DFT results

K3Al2GaSb3H3 [Cm] was studied in r²SCANh, where its calculated energy gap equals 2.19 eV.

In the lab, Ba3SiO (orthorhombic inverse perovskite, Pnma) at ambient pressure shows a band gap of 0.62 eV (ceramic, 300 K, diffuse reflectance). Within r²SCANh, Ba3SiO [Imma] (pressure: 6 GPa) is found to have a calculated energy gap of 0.40 eV.